How well do first-principles methods describe Na2WO2F4 (Pbcn)?

Volume
- calculated, DFT (r2SCAN): 13.79 Å³/atom
- expt.: 13.99 Å³/atom (diffraction)